According to DFT-r2SCAN, TiTa4Ge3 (No. 140) has a G of 124 GPa and a Young's modulus of elasticity of 309 GPa.
According to DFT-HSE06, Ga2GeSe (P-3m1) has an E_f of -0.2 eV/atom.
At the DFT-r2SCAN level, RuBe3 (No. 59) shows a G of 146 GPa and a Young's modulus of elasticity of 347 GPa.
According to DFT-r2SCAN, Gd2Ni2O7 (No. 227) has a ρ_calc of 7.43 g/cm3, an energy above the convex hull of competing phases of 54 meV/atom and a cohesive energy of 5.57 eV/atom.
According to r²SCAN+rVV10, Y4Rh3PtSbTe3 (11-20) (No. 160) has a surface energy γ of 1.5 J/m^2.
According to DFT-r2SCAN, HgS2 (C2/c) has a ρ_calc of 5.64 g/cm3, an energy above the convex hull of competing phases of 119 meV/atom and a cohesive energy of 2.16 eV/atom.
According to DFT-r2SCAN, KGa2F6 (F-43m) has a volume of 14 A^3/atom.
According to r²SCAN's bands fitted to HSE06's (with spin-orbit coupling), PbSnTe2 (No. 166) has an E_g of the adopted band structure in HSE06 with spin-orbit interaction of 0.06 eV.
According to r²SCAN, from the optical spectrum, Na3IrB (No. 129) has an intraband plasma frequency of 4.64 eV.
According to DFT-r2SCAN, Mn2PdRhTe2 (No. 115) has a ρ_calc of 7.91 g/cm3, an energy above the convex hull of competing phases of 60 meV/atom, a cohesive energy of 3.89 eV/atom and a DOS(E_F) of 0.23 per eV per atom.
At the r²SCAN+U level, NiMn5O12 (No. 65) shows a magnetic moment of 0.0 μB/atom.
According to DFT-r2SCAN, NbW3 (No. 71) has a signed spin polarisation of the current (majority +, minority −) of 0.00 %, a smallest principal plasma frequency of 6.53 eV, a maximum plasma frequency over all directions of 6.90 eV, a ρλ product of 10.4 10⁻¹⁶ Ω m², a best-axis resistivity scaling figure of merit ρ_0 × λ of 10.0 10⁻¹⁶ Ω m² and a highest ρλ among the transport axes of 11.2 10⁻¹⁶ Ω m².
According to r²SCAN+D4, GeNbTe3 (No. 156) has a volume of 28 A^3/atom.
At the DFT-HSE06 level, BeGeB22As24 (No. 111) shows a calculated bandgap energy of 1.2 eV.
According to DFT-r2SCAN, CuMo2O7 (No. 5) has a bulk modulus of 82 GPa.
According to r²SCAN+rVV10, ordered Mg0.75Hg0.25Te (No. 121) (temperature: 300) has a lattice thermal conductivity along the c axis at 300 K (BTE, r2SCAN) of 1.78 W m-1 K-1.
According to r²SCAN+U, NiGeO3 (No. 12) has an E_f of -1.6 eV/atom.
At the r²SCAN+rVV10 level, MgTa2O6 (P42/mnm) shows a volume of 11 A^3/atom. When it is measured, the volume is 11.38 Å³/atom (diffraction).
At the DFT-HSE06 level, TeO2 (tellurium dioxide) (No. 92) shows a calculated smallest valence-to-conduction band separation at the same k-point of 4.89 eV and a ρ_calc of 4.97 g/cm3. When TeO2 (alpha-TeO2 (paratellurite), P41212) is measured, the smallest direct gap is 3.79 eV (powder, diffuse reflectance spectroscopy). When TeO2 (α (paratellurite), P41212) is measured, the density is 6 g/cm³ (single crystal).
According to r²SCAN+rVV10, Pd2HfS6 (No. 166) has an E_f of -0.8 eV/atom.
According to r²SCAN+U, AlWO4 (No. 12) has an a-axis lattice thermal conductivity κ_lat at 300 K (r2SCAN+U, phonon BTE) of 25.28 W m-1 K-1, a κ_lat,b (300 K, BTE, r²SCAN+U) of 44.26 W m-1 K-1, a phonon thermal conductivity in the c direction at 300 K from the BTE with r2SCAN+U force constants of 26.72 W m-1 K-1, a largest principal value of the r2SCAN+U BTE lattice thermal conductivity tensor at 300 K of 44.26 W m-1 K-1, a phonon mean free path at 50% cumulative lattice thermal conductivity at 300 K (BTE, r2SCAN+U) of 70.9 nm and an orientation-averaged κ_ph at 300 K with all elements monoisotopic (Boltzmann transport, r2SCAN with a Hubbard U correction) of 32.60 W m-1 K-1.
According to DFT-r2SCAN, alpha-PbO2-type zinc fluoride (110) has an ionization potential of 8.5 eV.
According to HSE06 with spin-orbit coupling where it matters, at 300 K, ScSbSe3 (Pnma) (carriers: electrons) has an n-type DOS effective mass m_d* at the HSE06 level of 0.73 m₀.
According to r²SCAN+rVV10, MgAl2BiSbTe (P3m1) has a bulk modulus of 47 GPa.